[r²SCAN] orthorhombic SrCdGeSe4 (Ama2): volume = 28.3 Å³/atom
[r²SCAN] monoclinic LiSr2Fe2N3 (C2/c): net magnetic moment = 0.00 μB/atom
[r²SCAN+rVV10] monoclinic TlMoCl4 (C2/m): largest atomic moment = 1.91 μB, magnetisation = 0.00 T, lead of parallel spins over the best other order = -90 meV per magnetic atom
[r²SCAN] Sr2Mn2FeCuP4 (Pccm): largest atomic moment = 3.58 μB, magnetisation = 0.00 T, size of the spin polarisation at Fermi level = 0.0 %, lead of parallel spins over the best other order = -377 meV per magnetic atom
[r²SCAN] RaAc2AgO5 (P4/mbm) (remark: the magnetic order is undecided): net magnetic moment = 0.11 μB/atom
[r²SCAN+D4] triclinic (SCl2)(POCl3) (P-1): formation energy = -0.85 eV/atom
[rev-vdW-DF2] Ge2H3I2Cl (P1): net magnetic moment = 0.00 μB/atom
[r²SCAN+U] NiFe2Cl8 (C2/m): volume = 23.3 Å³/atom
[r²SCAN+rVV10] hexagonal Rb2SiI6 (P6_3mc): net magnetic moment = 0.00 μB/atom
[GGA-PBE] trigonal Ag2TeO3 (P-3): volume = 16.5 Å³/atom; vs experiment: Ag2TeO3 (P21/c): volume = 15.13 Å³/atom (diffraction)
[r²SCAN+rVV10] monoclinic KGdGeS4 (P2_1): volume = 25.1 Å³/atom
[HSE] cubic BiOF (F-43m): net magnetic moment = 0.00 μB/atom